First-principles data

Formula, Symmetry, Case, observed, Theory, Remark, Result
YAlSe3, "P63/mmc, hexagonal", -, -, SevenNet-l3i5 (machine-learned potential), -, formation energy -1.2 eV/atom
Fe3N4, "Fd-3m, cubic", on the lattice of Fe3O4, -, DFT (PBE), -, net magnetic moment 0.1 μB/atom
RuNbO4, Cmmm, -, -, DFT (PBEsol), -, lattice constant a 6.494 Å; lattice constant b 6.596 Å; lattice constant c 3.093 Å; density 6.465 g/cm³; mean distance to the nearest neighbour 1.997 Å; shortest distance from Ru to its first shell of neighbours 1.991 Å
MnCoSb6, "C2/m, monoclinic", -, -, PET-OMat-S (machine-learned potential), -, shear modulus (Hill average) 45.09 GPa; Young's modulus (Hill average) 108.9 GPa; Poisson's ratio (Hill average) 0.207; longitudinal speed of sound in a polycrystal 4.151 km/s; transverse speed of sound in a polycrystal 2.521 km/s; elastic Debye temperature 284.8 K
half-Heusler NiTiSb, -, -, volume = 16.87 Å³/atom (diffraction), PW91, -, volume 18 Å³/atom
WSTe, "Cm, monoclinic", -2.4% uniaxial strain along [100], -, PBE+D3(BJ), -, computed smallest direct gap 1.306 eV
hexagonal zinc telluride, "P63mc, hexagonal", -, "ZnTe (F-43m): electronic permittivity = 7.3 (optical dielectric constant); ZnTe (zincblende, F-43m): refractive index = 3.06 (single crystal, at 589 nm, 298 K)", DFT (PBE), doubtful, mean electronic relative permittivity 8.784; long-wavelength refractive index (mean over directions) 2.964
polydymite (trinickel tetrasulfide), -, "-2.4% biaxial strain in the (001) plane, other dimensions held", -, WC, -, density of states within about 0.4 eV of the Fermi level 0.540 states/eV per atom
Pb2GaNbO6, "P4/mmm, tetragonal", +1% biaxial strain in the (100) plane, -, DFT (PBE), -, hole mass (harmonic mean over directions) 0.490 m_e
orthorhombic tridymite (SiO2), C2221, -1% uniaxial strain along [001], unstrained SiO2 (C2221): volume = 15.08 Å³/atom (diffraction), MACE-MPA-0 (machine-learned potential), -, volume 16 Å³/atom
plumbous oxide, -, "2D form, on the lattice of SnO", -, DFT (PBE), -, mean distance to the nearest neighbour 2.305 Å; height between the outermost atoms 2.525 Å; mean distance from the Pb site to its 4 nearest neighbours 2.305 Å
W2MoO9, "P-3m1, trigonal", -, -, DFT (PBE), doubtful: the gap is so narrow that the bands may be inverted, hole mass (harmonic mean over directions) 1.683 m_e
Br2Cl3F3, "Cm, monoclinic", -, -, DFT (LDA), doubtful, mean electron effective mass 1.53 m_e
MnFe2, C2/m, -, -, DFT (PBEsol), -, shortest distance from Fe to its first shell of neighbours 2.402 Å; longest distance from Fe to its first shell of neighbours 2.486 Å
wurtzite indium monophosphide, -, -1.6% uniaxial strain along [1-100], "InP (F-43m): highest zone-centre phonon = 304 cm⁻¹ (at room temperature, by Raman scattering, on a single crystal)", DFT (PBE), without LO-TO splitting, highest zone-center phonon frequency 317 cm-1
GeSiN2O, "Cc, monoclinic", -, -, PET-OMat-S (machine-learned potential), -, volume 13 Å³/atom